Calculated properties

B2 NbRu by DFT (PBEsol) -> formation energy -0.11 eV/atom
Lu2GaScSe6 (space group P-6m2) by DFT (PBEsol) (remark: doubtful: it includes the strain energy of another functional's geometry) -> formation energy -1.28 eV/atom
Co<sub>3</sub>In<sub>6</sub>Al<sub>3</sub>Ge (space group P6<sub>3</sub>/mmc) by DFT (PBE) -> formation energy 0.05 eV/atom
RbKNb<sub>2</sub>O<sub>6</sub> (space group Amm2) by DFT (PBE) -> formation energy -2.58 eV/atom
CuPdNiZn (space group F-43m) by PET-OMat-S (machine-learned potential) -> formation energy -0.22 eV/atom
Ag<sub>4</sub>Br<sub>3</sub>Cl (space group Pm-3m) by DFT (PBE) -> formation energy -0.40 eV/atom
CaHfFe4 (space group F-43m) by DFT (PBEsol) -> formation energy 0.01 eV/atom
Ba<sub>5</sub>Mn<sub>2</sub>BiO<sub>10</sub> (space group I4/mmm) by PBE+U -> formation energy -2.52 eV/atom
SnGe7 (space group P-43m) by DFT-LDA -> formation energy 0.03 eV/atom
Sb2WSe6 (space group Aea2) by r²SCAN+rVV10 (remark: doubtful: it includes the strain energy of another functional's geometry) -> formation energy -0.10 eV/atom
Hf<sub>2</sub>Zr<sub>2</sub>CN<sub>3</sub> (space group R-3m) by SCAN (remark: doubtful: it includes the strain energy of another functional's geometry) -> formation energy -1.80 eV/atom
ZnSiSb<sub>2</sub> (space group P3m1) by DFT (PBEsol) -> formation energy 0.14 eV/atom
Ag<sub>5</sub>CuSn<sub>2</sub> (space group Pmm2) by PET-OMAD-S (machine-learned potential) -> formation energy -0.01 eV/atom
SrTi<sub>2</sub>SnO<sub>6</sub> (space group P4/mmm) by TPSS (remark: doubtful: it includes the strain energy of another functional's geometry) -> formation energy -2.76 eV/atom
PbCdTe2 (space group C2/m) by MACE-MPA-0 (machine-learned potential) -> formation energy -0.36 eV/atom
In2PAs (space group P3m1) by PET-OMAD-S (machine-learned potential) -> formation energy -0.19 eV/atom
In<sub>2</sub>GaSb<sub>3</sub> (space group Imm2) by optB88-vdW -> formation energy -0.12 eV/atom
GaAlNSb (space group R3m) by DFT-LDA -> formation energy -0.31 eV/atom
SnI<sub>2</sub> (space group R-3m) by optB86b-vdW (remark: doubtful: it includes the strain energy of another functional's geometry) -> formation energy -0.86 eV/atom [measured: SnI2 (C2/m): formation enthalpy -143.5 kJ/mol (298 K)]
InGa<sub>3</sub>Al<sub>4</sub>N<sub>8</sub> (space group Cm) by MACE-MPA-0 (machine-learned potential) -> formation energy -0.89 eV/atom
TlGaSb<sub>2</sub> (space group P-4m2) by revPBE -> formation energy -0.03 eV/atom
Ti4NbN5 (space group I4/m) by vdW-DF-cx (remark: doubtful: it includes the strain energy of another functional's geometry) -> formation energy -2.10 eV/atom
defect chalcopyrite ZnIn<sub>2</sub>Se<sub>4</sub> by DFT (PBE) (remark: doubtful: it includes the strain energy of another functional's geometry) -> formation energy -0.59 eV/atom
half-Heusler ScNiBi by r2SCAN meta-GGA -> formation energy -0.71 eV/atom
BaMgC<sub>2</sub>O<sub>6</sub> (space group R-3m), started as R-3m by DFT (PBE) -> formation energy -2.19 eV/atom [measured: formation enthalpy -2351 kJ/mol (powder, 298.15 K, temperature dependence of the solubility product)]
RuCoPtNi (space group Pmmm) by rev-vdW-DF2 (remark: doubtful: it includes the strain energy of another functional's geometry) -> formation energy 0.10 eV/atom
TiTaW<sub>2</sub>N<sub>4</sub> (space group P3m1) by RPBE (remark: doubtful: it includes the strain energy of another functional's geometry) -> formation energy -0.37 eV/atom
Ge3N4 (space group P31c) by MACE-MPA-0 (machine-learned potential) -> formation energy -0.11 eV/atom [measured: Ge3N4 (phase not stated): formation enthalpy -65.3 kJ/mol (298 K)]
MnFeCo<sub>3</sub>Ni<sub>3</sub> (space group P4mm) by AM05 -> formation energy 0.00 eV/atom
Nb<sub>3</sub>Cr<sub>3</sub>Ga<sub>2</sub> (space group Pmm2) by PET-OMat-S (machine-learned potential) -> formation energy 0.01 eV/atom
Ag2Sn3 (space group P-3m1) by DFT (PBE) -> formation energy 0.07 eV/atom
Al<sub>4</sub>NP<sub>3</sub> (space group R3m) by r2SCAN meta-GGA -> formation energy -0.70 eV/atom